Calculated properties

Task: estimate the TM result for the point defect Pb_Ga (next to 3 As and 1 P) in orthorhombic Ga7P4As3 (space group Imm2) (1-in-14 replacement).
Answer: theoretical widest DOS gap near the Fermi level EF 0.503 eV and theoretical electronic gap between occupied and empty levels 0.000 eV

Q: What does PBEsol give for the point defect S_I in orthorhombic CsH2I (space group Pmmn) (1-in-8 replacement)?
A: The theoretical widest DOS gap near the Fermi level EF is 3.434 eV and the theoretical electronic gap between occupied and empty levels is 0.244 eV.

Q: What does HSE03 give for CuSO3 (space group C2/m) (remark: doubtful)?
A: The theoretical widest DOS gap near the Fermi level EF is 2.320 eV.

Q: What does PBEsol+SOC give for monoclinic CdGa5Al5O16 (space group Cm)?
A: The theoretical widest DOS gap near the Fermi level EF is 2.545 eV and the theoretical electronic gap between occupied and empty levels is 2.545 eV.

Q: What does PBEsol0 give for S substituting for O (2-fold site) in UPbO4 (space group Pbcm) (6.25% S)?
A: The theoretical widest DOS gap near the Fermi level EF is 3.639 eV and the theoretical electronic gap between occupied and empty levels is 3.639 eV.

Task: estimate the HSE06 result for the point defect As_Se (next to 3 Ba, 1 Ca and 2 Sn) in monoclinic Ba2CaSnSe4 (space group P2/m) (1-in-16 replacement).
Answer: theoretical widest DOS gap near the Fermi level EF 1.503 eV, theoretical electronic gap between occupied and empty levels 0.220 eV, cell spin magnetic moment 1 μ_B and largest on-site spin moment 0.200 μ_B

Q: What does HSE06 give for the neutral point defect Ta_Mn (6-fold site) in rhombohedral Mn2InTaO6 (space group R3) (40-atom simulation cell) (remark: doubtful: the moment doesn't fit the electron count, so bands are partly filled on this k-mesh)?
A: The theoretical widest DOS gap near the Fermi level EF is 1.665 eV, the theoretical electronic gap between occupied and empty levels is 0.000 eV, the cell spin magnetic moment is 4.747 μ_B and the largest on-site spin moment is 4.547 μ_B.

Q: What does r²SCAN0 give for Bi substituting for Sn in CdSnO3 (space group P21/m) (1 in 6) (remark: doubtful)?
A: The theoretical widest DOS gap near the Fermi level EF is 1.213 eV.
In experiments on undoped CdSnO3 (perovskite), the band gap is 3.0 eV.

Task: estimate the HSE06 result for Sn substituting for Si in Lu2Si2O7 (space group C2/m) (1 in 6).
Answer: theoretical widest DOS gap near the Fermi level EF 6.024 eV and theoretical electronic gap between occupied and empty levels 6.024 eV
Measurements on undoped Lu2Si2O7 (C2/m) find an optical gap of 7.15 eV (10 K, exciton peak in synchrotron VUV luminescence excitation).

Task: estimate the HSE06 result for the neutral point defect V_Te (site 2 of 3) in monoclinic CdZn3STe3 (space group Pm) (32-atom simulation cell).
Answer: theoretical widest DOS gap near the Fermi level EF 1.988 eV and theoretical electronic gap between occupied and empty levels 1.988 eV

Task: estimate the HSE06 result for tetragonal In4As3Sb (space group I-42m).
Answer: theoretical widest DOS gap near the Fermi level EF 0.227 eV and theoretical electronic gap between occupied and empty levels 0.227 eV

Task: estimate the LDA result for N substituting for S (next to 2 S) in KTlS3 (space group Cc) (1 in 18).
Answer: theoretical widest DOS gap near the Fermi level EF 0.306 eV and theoretical electronic gap between occupied and empty levels 0.306 eV

Q: What does r²SCAN+rVV10 give for Ba3In2O4S2 (space group I4/mmm)?
A: The theoretical widest DOS gap near the Fermi level EF is 0.661 eV and the theoretical electronic gap between occupied and empty levels is 0.661 eV.

Task: estimate the HSE06 result for the point defect As_Se in cubic BeZn3Se4 (space group P-43m) (1-in-16 replacement).
Answer: theoretical widest DOS gap near the Fermi level EF 2.666 eV and theoretical electronic gap between occupied and empty levels 0.000 eV

Q: What does r²SCAN+rVV10 give for the point defect F_O (next to 3 Al and 1 Mg) in rhombohedral Mg2GaAl3O8 (space group R3m) (1-in-32 replacement)?
A: The theoretical widest DOS gap near the Fermi level EF is 4.175 eV and the theoretical electronic gap between occupied and empty levels is 0.000 eV.

Task: estimate the HSE06 result for Cu4Hg2Sn2Te7I (space group P1) (middle pair).
Answer: theoretical widest DOS gap near the Fermi level EF 0.387 eV and theoretical electronic gap between occupied and empty levels 0.387 eV

Q: What does HSE06 give for Na substituting for Ca in Ca2Nb2O7 (space group C2/m) (1 in 6)?
A: The theoretical widest DOS gap near the Fermi level EF is 5.072 eV, the theoretical electronic gap between occupied and empty levels is 0.083 eV, the cell spin magnetic moment is 1 μ_B and the largest on-site spin moment is 0.201 μ_B.
Experimentally, undoped Ca2Nb2O7 (phase not stated) has a band gap of 4.3 eV (powder).

Task: estimate the GFN1-xTB (tight binding) result for monoclinic Ge7Si9 (space group Cm).
Answer: theoretical widest DOS gap near the Fermi level EF 0.331 eV and theoretical electronic gap between occupied and empty levels 0.331 eV

Task: estimate the revM06 result for the neutral point defect V_Fe in tetragonal AgFeI4 (space group I-4) (30-atom simulation cell) (remark: not the ground state; doubtful).
Answer: theoretical widest DOS gap near the Fermi level EF 1.503 eV and theoretical electronic gap between occupied and empty levels 1.503 eV

Q: What does TPSSh give for Sb substituting for Si in CaAlSiO4F (space group C2/c) (1 in 4)?
A: The theoretical widest DOS gap near the Fermi level EF is 2.713 eV, the theoretical electronic gap between occupied and empty levels is 1.293 eV, the cell spin magnetic moment is 1 μ_B and the largest on-site spin moment is 0.340 μ_B.

Task: estimate the HSE06 result for the neutral point defect V_Mg (6-fold site) in trigonal SrMg5Bi4 (space group P-3m1) (40-atom simulation cell).
Answer: theoretical widest DOS gap near the Fermi level EF 0.527 eV and theoretical electronic gap between occupied and empty levels 0.000 eV

Task: estimate the HISS result for the point defect Pb_Ga (site 3 of 4) in triclinic Ga4Al4NP7 (space group P1) (1-in-8 replacement) (remark: doubtful).
Answer: theoretical widest DOS gap near the Fermi level EF 0.759 eV, cell spin magnetic moment 0.500 μ_B and largest on-site spin moment 0.150 μ_B

Task: estimate the HSE06 result for the point defect N_O in orthorhombic RbAgO2 (space group Pmmm) (1-in-16 replacement).
Answer: theoretical widest DOS gap near the Fermi level EF 2.422 eV, theoretical electronic gap between occupied and empty levels 2.422 eV, cell spin magnetic moment 1 μ_B and largest on-site spin moment 0.863 μ_B

Task: estimate the vdW-DF-C09 result for stannite Cu2ZnSiTe4 (space group I-42m).
Answer: theoretical widest DOS gap near the Fermi level EF 0.296 eV and theoretical electronic gap between occupied and empty levels 0.296 eV
Measurements on it find a band gap of 1.47 eV (tetragonal).